PBE0@PBE gives a freestanding sheet of rhombohedral MoW3S8 (No. 160) (layer number N = 1) a calculated VBM–CBM gap of 3.1 eV. When Mo0.25W0.75S2 (R3m) is measured, the optical gap is 1.9 eV (nanostructure, 1 layer, 295 K, reflectance contrast).
RPBE predicts that tetragonal BaSiGe (No. 109) has a calculated VBM–CBM gap of 0.0 eV.
DFT-PBE predicts that a slab model of the (110) surface of WGeSi (around 14 angstroms thick, outermost germanium swapped out for platinum) has a calculated VBM–CBM gap of 0.0 eV.
PW91 predicts that the (110) surface of Zn3SO2 (Cmc21) (5.2 Å film) has a calculated VBM–CBM gap of 2.0 eV.
DFT-HSE06 gives a freestanding sheet of GeIBr a calculated VBM–CBM gap of 2.7 eV.
DFT-PBEsol gives Zr3Ti5N4 (Amm2) a calculated VBM–CBM gap of 0.0 eV.
HSE06@PBE predicts that the (11-20) surface of CdZnSe2 (P3m1) (4.1 Å film) has a calculated VBM–CBM gap of 3.3 eV. Experimentally, bulk CdZnSe2 (alloy, F-43m) has a band gap of 2.1 eV (experimental value quoted from Adachi's 2009 compilation).
DFT-PBEsol predicts that Ge7Sn2Si (Imm2) has a calculated VBM–CBM gap of 0.0 eV.